Simulation summary

rhombohedral Ca1 Mg3 O8 (R-3, rhombohedral) / HSE06@PBE / calculated lowest direct bandgap 5.873 eV
Mo1 Se1 Te1, two-dimensional crystal / DFT-HSE06 / calculated lowest direct bandgap 1.762 eV
cubic Bi1 Hf2 Na1 O6 (Fm-3m, cubic) / DFT-r2SCAN / calculated lowest direct bandgap 1.414 eV
monoclinic ordered Sn0.25Ge0.75O2 (P2, monoclinic), -2% uniaxial deformation along [001] / HSE06@PBE / calculated lowest direct bandgap 3.550 eV
monoclinic ordered W0.5Mo0.5O2 (Cm, monoclinic), at 1 GPa / HSE06@PBE / calculated lowest direct bandgap 2.129 eV
orthorhombic ordered AlSe0.5S0.5 (Pmn2_1, orthorhombic), uniaxial strain ∥ [001]: +1%, transverse dimensions constant / GW (G₀W₀@PBE) / calculated lowest direct bandgap 2.686 eV
hexagonal Bi2 Ga1 In1 S6 (P-6m2, hexagonal), +3% uniaxial deformation along [0001] / DFT-PBEsol / calculated lowest direct bandgap 0.905 eV
orthorhombic La2 O1 Se2 (Pnma, orthorhombic), with the lattice vectors of Gd2OSe2 / DFT-HSE06 / calculated lowest direct bandgap 2.030 eV
trigonal C1 Ga2 S1 (P3m1, trigonal), ε_biax = +1.2% in the (10-10) plane / DFT-PBEsol (remark: doubtful) / calculated lowest direct bandgap 1.022 eV
BiSbSe3, sheet, +4.8% biaxial strain in its plane / PBE0@PBE / calculated lowest direct bandgap 1.584 eV
SrCu2O2 (I41/amd) / DFT-r2SCAN / calculated lowest direct bandgap 2.137 eV; vs experiment: optical gap 3.3 eV (tetragonal, direct, approximate)
BeLa2P2Te (P-6m2) / HSE06@PBE / calculated lowest direct bandgap 2.607 eV
BN (P-6m2) / HSE06@PBE / calculated lowest direct bandgap 5.856 eV; vs experiment: BN (hexagonal (layered), P63/mmc): smallest direct gap 6.42 eV (film, 300 K, photocurrent excitation spectroscopy)
trigonal ordered Si0.5Ge0.5 (P3m1, trigonal), at 1 GPa / DFT-HSE06 / calculated lowest direct bandgap 1.161 eV
alpha-quartz germanium dioxide (P3_121, trigonal) / DFT (LDA) / calculated lowest direct bandgap 3.339 eV; vs experiment: band gap 6.6 eV (hexagonal, quartz type)
gallium selenide, two-dimensional crystal, isotropic in-plane strain of +0.75% / PBE0@PBE / calculated lowest direct bandgap 3.398 eV
La2ScAlO6 (P4/mmm), at 2.5 GPa / HSE03 / calculated lowest direct bandgap 4.100 eV
AlB5As6 (Pm) / HSEsol / calculated lowest direct bandgap 1.306 eV
monoclinic yttrium oxyorthogermanate (C2/c, monoclinic), ε_biax = -2.4% in the (100) plane / mBJ / calculated lowest direct bandgap 6.291 eV
tetragonal zinc thiogallate (I-4, tetragonal), with the lattice vectors of ZnGa2Se4 / SCAN / calculated lowest direct bandgap 2.323 eV
tetragonal Hf2 K1 La1 O6 (P4/mmm, tetragonal) / PBE0@PBE / calculated lowest direct bandgap 6.160 eV
Na2S (P63/mmc) / GLLB-SC / calculated lowest direct bandgap 4.521 eV
gallium phosphide, two-dimensional crystal, with the lattice vectors of GaAs / DFT-HSE06 / calculated lowest direct bandgap 1.919 eV
hexagonal ordered WS0.5Se1.5 (P-6m2, hexagonal), uniaxial strain ∥ [11-20]: -3%, transverse dimensions constant / HSE06@PBE / calculated lowest direct bandgap 1.824 eV
orthorhombic O6 Si2 Zr1 (C222, orthorhombic), +2% uniaxial deformation along [100] / HSE06@PBE / calculated lowest direct bandgap 6.943 eV
monoclinic Al1 B1 Ga2 N4 (Pm, monoclinic) / HSE06@PBE / calculated lowest direct bandgap 3.823 eV
tetragonal lead hafnate (P4mm, tetragonal) / AM05 / calculated lowest direct bandgap 2.618 eV; vs experiment: PbHfO3 (perovskite, Pbam): band gap 3.4 eV (optical measurement)
rhombohedral ordered In0.5Al1.5O3 (R3, rhombohedral) / PBEsol+D3(BJ) / calculated lowest direct bandgap 3.645 eV
39R-silicon carbide, ε_biax = -1.5% in the (11-20) plane / DFT-PBEsol / calculated lowest direct bandgap 2.812 eV; vs experiment: unstrained SiC (3C, F-43m): smallest direct gap 5.8 eV (X5v-X1c critical point transition, assigned with band calculation, reflectivity)
2H-lead iodide, ε_biax = -0.75% in the (0001) plane / PBE0 / calculated lowest direct bandgap 3.511 eV; vs experiment: unstrained PbI2 (hexagonal, P-3m1): band gap 2.57 eV
cubic barium zirconate (Pm-3m, cubic) / DFT-PBE / calculated lowest direct bandgap 3.430 eV; vs experiment: smallest direct gap 4.89 eV (cubic perovskite, UV-visible transmittance)
GaAl3O6 (Cm) / SCAN / calculated lowest direct bandgap 4.857 eV; vs experiment: GaAl3O6 (alloy, R-3c): band gap 7.88 eV (film, XPS energy-loss onset)